| Compound | Symmetry | Case | Theory | Remark | Result | measured |
|---|---|---|---|---|---|---|
| Fe$_2$Co$_3$Ni$_3$ | P4mm, #99 | uniaxially strained by +1% along [001] | DFT-r2SCAN | - | density of states within about 0.2 eV of the Fermi level 0.613 states/eV per atom; spin polarisation near the Fermi level -58.91 %; largest spin moment on one atom 2.984 μB | - |
| PtSi$_5$C$_5$Sn | P3m1, #156 | - | MACE-MPA-0 (machine-learned potential) | - | shear modulus (Hill average) 91.53 GPa; Young's modulus (Hill average) 231.9 GPa; elastic constant C11 282.2 GPa; elastic constant C12 98.79 GPa; elastic constant C13 87.25 GPa; elastic constant C33 393.4 GPa | - |
| Na$_3$F$_2$Cl | C2/m, #12 | - | DFT-PBEsol | - | volume 16 Å³ per atom | - |
| ordered Ta$_{0.5}$Nb$_{0.5}$N | C2, #5 | +1% biaxial strain parallel to (010) | r2SCAN+rVV10 | - | density of states within about 0.4 eV of the Fermi level 0.119 states/eV per atom | - |
| TaSbSe$_5$ | I4mm, #107 | - | DFT-PBE | - | density 3.522 g/cm³; mean distance to the nearest neighbour 2.510 Å; lattice constant a 6.609 Å; lattice constant c 15.06 Å; mean distance from the Se site to its 2 nearest neighbours 2.663 Å | - |
| Ga$_2$PCl | R3m, #160 | - | rev-vdW-DF2 | doubtful | hole mass (harmonic mean over directions) 1.028 m_e | - |
| Sb$_2$FeGaO$_6$ | R3, #146 | - | DFT-r2SCAN | - | magnetic moment 0.5 μB per atom | - |
| ordered TaMoS$_{2.5}$Te$_{1.5}$ | Cm, #8 | - | DFT (LDA) | doubtful: it includes the strain energy of another functional's geometry | formation energy -0.8 eV per atom | - |
| h-BN-type magnesium monoxide | - | P = 4 GPa | DFT-r2SCAN | without LO-TO splitting | highest zone-center phonon 573 cm⁻¹ | MgO (rocksalt, Fm-3m) at ambient pressure: highest zone-centre phonon = 396 cm⁻¹ (single crystal, 300 K, infrared spectroscopic ellipsometry) |
| TiO$_2$ (titanium(IV) oxide) | P3$_2$21, #154 | -2.4% biaxial strain parallel to (11$\bar{2}$0) | DFT-HSE06 | - | theoretical band gap 5.2 eV | unstrained TiO2 (I41/amd): band gap = 3.4 eV |
| Co$_2$Al$_5$ | P6$_3$/mmc, #194 | - | DFT-r2SCAN | - | volume 13 Å³ per atom | volume = 13.67 Å³/atom (diffraction) |
| SiZrTa2O8 | P-4m2 | - | DFT-PBEsol | - | density of states within about 0.4 eV of the Fermi level 0.377 states/eV per atom | - |
| WHfSe$_2$Te$_2$ | P$\bar{6}$m2, #187 | - | rVV10 | - | density of states within about 0.2 eV of the Fermi level 0.372 states/eV per atom | - |
| GeSi$_2$O$_6$ | C222, #21 | - | DFT-r2SCAN | doubtful: it includes the strain energy of another functional's geometry | formation energy -2.6 eV per atom | - |
| In2Ga3Sb5 | I-4m2 | - | PET-OMat-S+D3(BJ) (machine-learned potential) | without LO-TO splitting | highest zone-center phonon 215 cm⁻¹ | - |
| RuCS | Pmn2$_1$, #31 | - | DFT-PBE | - | density of states within about 0.2 eV of the Fermi level 0.218 states/eV per atom | - |
| GaAl$_2$PAs$_2$ | I$\bar{4}$m2, #119 | +1% biaxial strain parallel to (001) | DFT-PBE | - | strain normal to the (001) plane -0.947 % | - |
| ZrGeSi$_2$O$_8$ | P2/m, #10 | - | MACE-MPA-0+D3(BJ) (machine-learned potential) | without LO-TO splitting | highest zone-center phonon 860 cm⁻¹ | - |
| CoPt$_3$Si$_4$ | Pm, #6 | +1.5% biaxial strain parallel to (001) | DFT (LDA) | - | density of states within about 0.2 eV of the Fermi level 0.278 states/eV per atom | - |
| AlSbTe$_3$ | - | two-dimensional crystal | AM05 | doubtful | ionization energy 4.4 eV | - |
| KBiHf2O6 | I-42m | - | DFT-r2SCAN | - | density 8.624 g/cm³; mean distance to the nearest neighbour 2.183 Å; lattice constant a 5.693 Å; lattice constant c 8.330 Å; mean distance from the Bi site to its 4 nearest neighbours 2.399 Å | - |
| ordered Hf$_{0.8}$Zr$_{0.2}$N | Immm, #71 | +0.5% biaxial strain parallel to (001) | PET-OMAD-S (machine-learned potential) | - | volume 12 Å³ per atom | - |
| 3C-carborundum | F$\bar{4}$3m, #216 | -1% biaxial strain parallel to (111) | DFT-HSE06 | - | theoretical band gap 2.3 eV | unstrained SiC (3C, F-43m): band gap = 2.39 eV (298 K) |
| RbFeF$_4$ (rubidium iron tetrafluoride) | P4/mmm, #123 | +3% biaxial strain parallel to (001) | DFT-HSE06 | - | magnetic moment 0.0 μB per atom | - |
| Na4CuPdF8 | P-1 | - | vdW-DF-cx | - | magnetic moment 0.1 μB per atom | - |
| ScBAs$_2$ | Amm2, #38 | - | CHGNet 0.3.0 (machine-learned potential) | - | volume 19 Å³ per atom | - |
| 2H-WSSe | P6$_3$mc, #186 | - | optB88-vdW | - | formation energy -0.8 eV per atom | - |
| ordered YSc$_{0.5}$In$_{0.5}$N$_2$ | P4mm, #99 | - | r2SCAN0 | - | theoretical smallest direct gap 2.459 eV | - |
| B2 YZn | - | +1% biaxial strain parallel to (111) | DFT-r2SCAN | without LO-TO splitting | highest zone-center phonon 150 cm⁻¹ | - |
| ordered WSe$_{1.25}$Te$_{0.75}$ | Cm, #8 | - | PBE+D3(BJ) | - | formation energy -0.4 eV per atom | - |
| rutile germanium(IV) oxide | - | - | DFT-PBEsol | - | theoretical band gap 1.6 eV | band gap = 4.68 eV (rutile, 10 K, optical absorption) |
| La3TiAl2O9 | Cmmm | - | SevenNet-0 (machine-learned potential) | - | lowest optical phonon at the zone centre (negative if imaginary) -59.98 cm⁻¹ | - |